{"compound": "Mg2CaN2", "space_group": "P-3m1", "method": "PBEsol", "atomic volume [Å³ per atom]": 13.0}
{"compound": "RbO3Br", "space_group": "R3m", "method": "GW (G0W0@PBE)", "calculated Eg (direct) [eV]": 6.362}
{"compound": "CdO", "space_group": "Fm-3m", "system": "at 6 GPa", "observed": "CdO (Fm-3m) at ambient pressure: volume 12.95 Å³/atom (diffraction)", "method": "PBEsol", "atomic volume [Å³ per atom]": 12.4}
{"compound": "wurtzite BP", "space_group": "P63mc", "observed": "BP (zincblende, F-43m): electron mass 0.67 m_e (300 K)", "method": "GFN1-xTB (tight binding)", "remark": "doubtful", "CBM effective mass [m₀]": 0.55}